DFT results

Q: What does DFT (r2SCAN) give for the (11-20) surface of Ga2NP [R3m] (7.0 Å film)?
A: The electron affinity χ is 4.20 eV.

Task: estimate the DFT (PBEsol) result for Mg3STe2 (11-20) [P-3m1, #164] (d_slab = 8.0 Å).
Answer: electron affinity χ 3.77 eV

Q: What does DFT (r2SCAN) give for CsRbPdBr5Cl [Imm2] (remark: doubtful)?
A: The hole eff. mass (directional harmonic avg.) is 1.190 m0.

Task: estimate the HSE06@PBE result for PbSiAsSb [R3m].
Answer: computed band gap E_g 0.65 eV

Task: estimate the DFT (PBEsol) result for MoFeCuMg [P4mm, #99].
Answer: density of states within about 0.2 eV of the Fermi energy 0.667 states/eV per atom, average Fermi velocity 3.377 10⁵ m/s, spin polarization near E_F -33.91 % and highest spin magnetic moment among all atomic sites 2.420 Bohr magnetons

Task: estimate the PET-MAD-S 1.6 (machine-learned potential) result for Li2KAgF4 [I-4, #82].
Answer: θ_D^el 289.4 K

Task: estimate the PBE+D3(BJ) result for a nanosheet of HfPtSSe3 [Pm, #6] (2L).
Answer: average nearest-neighbour interatomic distance 2.501 Å, geometric thickness (center to center of the outermost atoms) 9.093 Å and average interlayer distance d 5.803 Å

Q: What does DFT (r2SCAN) give for a neutral Ni vacancy (next to 8 Co, 2 Mn and 2 Ni) in MnCo4Ni3 [P-4m2, #115] (32-atom supercell)?
A: The density of states within about 0.4 eV of the Fermi energy is 0.807 states/eV per atom, the spin polarization near E_F is -60.06 %, the net μ_spin per cell is 50.15 Bohr magnetons and the highest spin magnetic moment among all atomic sites is 3.360 Bohr magnetons.

Q: What does PET-OMAD-S (machine-learned potential) give for AgCuS (010) [Pnma, #62] (d_slab = 7.9 Å)?
A: The E_surf is 0.33 J/m2.

Task: estimate the DFT (r2SCAN) result for Si5C7 [Cm].
Answer: cell length a 12.70 Å, cell length b 2.769 Å, unit-cell edge length c 7.285 Å, volumetric mass density 2.959 g/cm³, average nearest-neighbour interatomic distance 1.707 Å and lattice angle β of the conventional cell 100.3 degrees

Q: What does rev-vdW-DF2 give for CuSnO2 [P4mm, #99]?
A: The cell length a is 3.824 Å, the unit-cell edge length c is 4.400 Å, the volumetric mass density is 5.530 g/cm³, the average nearest-neighbour interatomic distance is 2.024 Å and the average interlayer distance d is 4.400 Å.

Q: What does PBE+D3(BJ) give for a nanosheet of WSSe [Pm, #6] (thickness 1 layer)?
A: The average nearest-neighbour interatomic distance is 2.456 Å, the geometric thickness (center to center of the outermost atoms) is 3.264 Å and the cell length a is 3.222 Å.

Task: estimate the PBE+D3(BJ) result for Bi substituting for Te in In2Ga2Se3Te [P3m1, #156] (1 in every 4 substituted).
Answer: cell length a 3.936 Å, unit-cell edge length c 16.78 Å, avg. dopant–NN distance (3 neighbors) 2.917 Å and relative change in volume per atom -0.270 %

Q: What does HSE06@PBE give for a nanosheet of Sb2S3 [Pnma, #62] (2L)?
A: The computed minimum direct band gap is 1.917 eV.
In the lab, bulk Sb2S3 (Pnma) shows a smallest direct gap of 1.72 eV (single crystal, direct, optical absorption).

Task: estimate the PBE+D2 result for a sheet of SbVC2 [R3m] (1 layer) (remark: doubtful).
Answer: E_vac − E_VBM 5.89 eV

Task: estimate the DFT (PBE) result for Hg substituting for In in Fe2Co4InSb [R-3m, #166] (1 in every 4 substituted).
Answer: net μ_spin per cell 45.44 Bohr magnetons and highest spin magnetic moment among all atomic sites 2.964 Bohr magnetons

Task: estimate the PET-MAD-S 1.6 (machine-learned potential) result for TaNbCN [Pmm2, #25].
Answer: ΔH_f -0.92 eV atom⁻¹

Q: What does r²SCAN+rVV10 give for θ-Al2Cu (100) [I4/mcm, #140] (d_slab = 12.0 Å)?
A: The computed band gap E_g is 0.00 eV.
Experimentally, bulk Al2Cu (Al2Cu type, I4/mcm) has a band gap of 0 eV (a metal, no gap).

Task: estimate the DFT (PBEsol) result for Fe2Ni (010) [Immm, #71] (d_slab = 5.1 Å).
Answer: E_surf 2.74 J/m2

Task: estimate the DFT (PBEsol) result for TiNiSi2 [P4/mmm, #123].
Answer: density of states within about 0.4 eV of the Fermi energy 0.505 states/eV per atom

Q: What does PET-OMat-S (machine-learned potential) give for FeCoPtNi [Pmmm, #47]?
A: The B_0 is 178 GPa.

Task: estimate the HSE06@PBE result for α-Ga2O3 (0001) [R-3c, #167] (d_slab = 9.1 Å).
Answer: computed band gap E_g 4.29 eV
Experiment gives bulk Ga2O3 (α, corundum, R-3c) a band gap of 5.1 eV.

Task: estimate the DFT (PBE) result for FeSi-type RuSi (001) [P213, #198] (d_slab = 4.7 Å).
Answer: average nearest-neighbour interatomic distance 2.392 Å, height difference between the highest and lowest nuclei in the film 3.024 Å and shortest nearest-neighbor distance 2.389 Å

Q: What does DFT (PBEsol) give for a neutral Ga vacancy (site 1 of 5) in Ga5AlSb6 [P3m1, #156] (36-atom supercell)?
A: The highest spin magnetic moment among all atomic sites is 0.092 Bohr magnetons.

Q: What does DFT (r2SCAN) give for TiTa2NbO8 [C2/m, #12]?
A: The ΔH_f is -2.93 eV atom⁻¹.

Task: estimate the AM05 result for TiMoAl6 [C2/m, #12].
Answer: density of states within about 0.4 eV of the Fermi energy 0.317 states/eV per atom

Task: estimate the r²SCAN+rVV10 result for In2Ga3BN6 [P-6, #174] (remark: doubtful: it includes the strain energy of another functional's geometry).
Answer: ΔH_f -0.12 eV atom⁻¹

Q: What does DFT (PBEsol) give for Se substituting for Br in a sheet of AuBr (1 in every 18 substituted)?
A: The E_vac − E_F is 5.14 eV.

Q: What does DFT (LDA) give for Sr3Fe2O5Br2 [I4/mmm, #139] (remark: not the ground state)?
A: The density of states within about 0.4 eV of the Fermi energy is 0.362 states/eV per atom, the spin polarization near E_F is -24.84 % and the highest spin magnetic moment among all atomic sites is 3.150 Bohr magnetons.
Experimentally, it has an ordered moment of 4.08 μB (for Fe, 4 K, neutron powder diffraction).

Task: estimate the DFT (LDA) result for the (100) surface of MgZr2TiBi2 [Immm] (8.3 Å film) (remark: doubtful: it includes the strain energy of another functional's geometry).
Answer: E_surf 1.25 J/m2

Task: estimate the DFT (LDA) result for Ti substituting for Sb in SbAlSe3 [P3m1] (14.3% Ti) (remark: doubtful: the moment doesn't fit the electron count, so bands are partly filled on this k-mesh).
Answer: computed max. energy gap near E_F 0.585 eV and computed energy gap between occupied and unoccupied states 0.000 eV

Task: estimate the hybrid DFT (HSE06) result for the (001) surface of iron pyrite (FeS2) (d_slab = 10.6 Å) (remark: doubtful).
Answer: computed band gap E_g 2.07 eV